{"formula": "Sc4TiVNi6", "sg": "C2/m", "xc": "r2SCAN", "lattice parameter a [Å]": 8.412, "b [Å]": 6.130, "c lattice constant [Å]": 7.197, "D_calc [g/cm^3]": 5.904, "average nearest-neighbor distance [Å]": 2.487, "β (conventional cell) [°]": 107.0}
{"formula": "ScNi2Si2", "sg": "Fmmm", "xc": "PBEsol", "lattice parameter a [Å]": 5.332, "b [Å]": 5.340, "c lattice constant [Å]": 9.526, "D_calc [g/cm^3]": 5.351, "average nearest-neighbor distance [Å]": 2.382, "average bond length from Sc to its 16 closest atoms [Å]": 2.972}
{"formula": "RhCuTe4", "sg": "P2/m", "case": "uniaxial strain ε = +1.6% along [100]", "xc": "r2SCAN", "lattice parameter a [Å]": 5.499, "b [Å]": 3.956, "c lattice constant [Å]": 7.203, "D_calc [g/cm^3]": 7.175, "average nearest-neighbor distance [Å]": 2.620, "minimum first-shell distance around Cu [Å]": 2.574}
{"formula": "Ge7Si3", "sg": "R3m", "xc": "PBEsol", "lattice parameter a [Å]": 3.957, "c lattice constant [Å]": 48.39, "D_calc [g/cm^3]": 4.500, "average nearest-neighbor distance [Å]": 2.405}
{"formula": "monoclinic wolframite-type copper tungstate", "xc": "PBEsol", "remark": "not the ground state", "lattice parameter a [Å]": 4.625, "D_calc [g/cm^3]": 8.063, "average nearest-neighbor distance [Å]": 1.866, "β (conventional cell) [°]": 93.73, "experiment": "CuWO4 (P-1): density = 7.5 g/cm³ (298 K)"}
{"formula": "NaBiSSe", "sg": "R3m", "xc": "r2SCAN", "lattice parameter a [Å]": 4.120, "c lattice constant [Å]": 20.71, "D_calc [g/cm^3]": 5.612, "average nearest-neighbor distance [Å]": 2.894}
{"formula": "B3PAsSb", "sg": "Imm2", "case": "pressurized to 9 GPa", "xc": "r2SCAN", "lattice parameter a [Å]": 3.359, "b [Å]": 3.363, "c lattice constant [Å]": 14.38, "D_calc [g/cm^3]": 5.320, "average nearest-neighbor distance [Å]": 2.029, "minimum first-shell distance around P [Å]": 1.974}
{"formula": "Zr3N2", "sg": "R-3m", "case": "-1.2% uniaxial strain along [1-100]", "xc": "r2SCAN", "lattice parameter a [Å]": 3.238, "c lattice constant [Å]": 23.73, "D_calc [g/cm^3]": 6.925, "average nearest-neighbor distance [Å]": 2.280, "minimum first-shell distance around N [Å]": 2.277, "first-shell N bond distance (max.) [Å]": 2.310}
{"formula": "GdYIr3Ga", "sg": "R3m", "case": "pressurized to 4 GPa", "xc": "PBEsol", "lattice parameter a [Å]": 5.469, "c lattice constant [Å]": 11.95, "D_calc [g/cm^3]": 14.37, "average nearest-neighbor distance [Å]": 2.674, "minimum first-shell distance around Y [Å]": 2.945, "first-shell Y bond distance (max.) [Å]": 3.306}
{"formula": "In2Ga3P3Se3", "sg": "Pmm2", "xc": "r2SCAN", "lattice parameter a [Å]": 3.950, "b [Å]": 12.16, "c lattice constant [Å]": 5.574, "D_calc [g/cm^3]": 4.767, "average nearest-neighbor distance [Å]": 2.419, "average bond length from Se to its 2 closest atoms [Å]": 2.527}
{"formula": "Mg3ZnO4", "sg": "Cmmm", "case": "(001) biaxial strain, ε = +2.4%", "xc": "r2SCAN", "lattice parameter a [Å]": 6.102, "b [Å]": 8.633, "c lattice constant [Å]": 2.950, "D_calc [g/cm^3]": 4.323, "average nearest-neighbor distance [Å]": 2.117, "minimum first-shell distance around Mg [Å]": 2.100}
{"formula": "OsO4 (osmium tetroxide)", "sg": "I-42m", "case": "pressurized to 2 GPa", "xc": "HSE06+D3", "lattice parameter a [Å]": 4.368, "c lattice constant [Å]": 7.937, "D_calc [g/cm^3]": 5.576, "average nearest-neighbor distance [Å]": 1.700, "minimum first-shell distance around O [Å]": 1.700, "first-shell O bond distance (max.) [Å]": 1.700, "experiment": "OsO4 (monoclinic, C2/c) at ambient pressure: density = 4.91 g/cm³"}
{"formula": "Ba4Y3LuO10", "sg": "Cm", "case": "(010) biaxial strain, ε = -1%", "xc": "r2SCAN", "lattice parameter a [Å]": 8.842, "b [Å]": 16.77, "c lattice constant [Å]": 6.156, "D_calc [g/cm^3]": 5.831, "average nearest-neighbor distance [Å]": 2.261, "minimum first-shell distance around Ba [Å]": 2.642}
{"formula": "Pt5GaP", "sg": "P4/mmm", "case": "-1.5% uniaxial strain along [110]", "xc": "r2SCAN", "lattice parameter a [Å]": 3.890, "c lattice constant [Å]": 6.927, "D_calc [g/cm^3]": 17.05, "average nearest-neighbor distance [Å]": 2.511, "minimum first-shell distance around Pt [Å]": 2.426, "first-shell Pt bond distance (max.) [Å]": 2.800, "experiment": "unstrained Pt5GaP (tetragonal 1-5-1 layered structure, P4/mmm): a = 3.9, c = 6.856 Å (300 K, synchrotron powder XRD)"}
{"formula": "LaCoH6", "sg": "R-3m", "xc": "r2SCAN", "lattice parameter a [Å]": 4.535, "c lattice constant [Å]": 11.36, "D_calc [g/cm^3]": 5.020, "average nearest-neighbor distance [Å]": 1.640}
{"formula": "La3As2", "sg": "C2/m", "xc": "r2SCAN", "lattice parameter a [Å]": 7.495, "b [Å]": 4.334, "c lattice constant [Å]": 10.49, "D_calc [g/cm^3]": 5.523, "average nearest-neighbor distance [Å]": 3.007, "average bond length from As to its 6 closest atoms [Å]": 3.042}
{"formula": "YScIn2N4", "sg": "R-3m", "case": "pressurized to 10 GPa", "xc": "PBEsol", "lattice parameter a [Å]": 3.276, "c lattice constant [Å]": 30.94, "D_calc [g/cm^3]": 7.266, "average nearest-neighbor distance [Å]": 2.277, "minimum first-shell distance around N [Å]": 2.232, "first-shell N bond distance (max.) [Å]": 2.320}
{"formula": "BaAu2GaIn", "sg": "F222", "xc": "r2SCAN", "remark": "doubtful: the k-mesh, or the interpolation on it, may be too coarse", "lattice parameter a [Å]": 6.559, "b [Å]": 6.509}
{"formula": "HgZn2CdSSe3", "sg": "Cm", "case": "(001) biaxial strain, ε = +0.75%", "xc": "HSE06", "lattice parameter a [Å]": 13.87, "b [Å]": 4.147, "c lattice constant [Å]": 7.156, "D_calc [g/cm^3]": 5.848, "average nearest-neighbor distance [Å]": 2.478, "minimum first-shell distance around Zn [Å]": 2.415}
{"formula": "Sr2CdAsSb", "sg": "Cmc21", "xc": "HSE06", "lattice parameter a [Å]": 4.588, "b [Å]": 17.13, "c lattice constant [Å]": 8.035, "D_calc [g/cm^3]": 5.095, "average nearest-neighbor distance [Å]": 2.932, "minimum first-shell distance around Cd [Å]": 2.740}
{"formula": "AsFCl2", "sg": "Cm", "case": "at 4.5 GPa", "xc": "rVV10", "lattice parameter a [Å]": 5.690, "b [Å]": 9.854, "c lattice constant [Å]": 3.871, "D_calc [g/cm^3]": 3.365, "average nearest-neighbor distance [Å]": 2.051, "minimum first-shell distance around Cl [Å]": 2.273}
{"formula": "MgHg2S3", "sg": "Cmc21", "xc": "HSE06", "lattice parameter a [Å]": 12.37, "b [Å]": 7.141, "c lattice constant [Å]": 6.739, "D_calc [g/cm^3]": 5.823, "average nearest-neighbor distance [Å]": 2.488, "average bond length from S to its 4 closest atoms [Å]": 2.526}
{"formula": "SbO2At", "sg": "Cmcm", "case": "(001) biaxial strain, ε = -1%", "xc": "r2SCAN+D3(BJ)", "lattice parameter a [Å]": 3.789, "b [Å]": 20.91, "c lattice constant [Å]": 4.012, "D_calc [g/cm^3]": 7.600, "average nearest-neighbor distance [Å]": 2.281, "minimum first-shell distance around Sb [Å]": 1.929}
{"formula": "BaSi4O9", "sg": "P-6c2", "xc": "r2SCAN", "lattice parameter a [Å]": 6.511, "c lattice constant [Å]": 9.376, "D_calc [g/cm^3]": 3.798, "average nearest-neighbor distance [Å]": 1.707, "average bond length from Ba to its 6 closest atoms [Å]": 2.767}